Computed values

Ga3Co6Nb2Ta in Immm
functional: MACE-MPA-0 (machine-learned potential)
formation energy: -0.33 eV per atom

BaSr3Pd4Ag2 in C2
functional: r2SCAN
average bond length from Sr to its 15 closest atoms: 3.504 Å
average bond length from Ba to its 15 closest atoms: 3.515 Å

CdZnSSe in Cm
functional: HSE06
calculated minimum vertical band gap: 2.142 eV
measured: Cd0.5Zn0.5S0.5Se0.5 (wurtzite, P63mc): band gap 2.43 eV (film, 300 K, optical transmission)

PdWHf2 in P4/mmm
functional: LDA+SOC
N(E) within ~0.2 eV of EF: 0.687 states/eV per atom
average Fermi velocity: 3.916 10⁵ m/s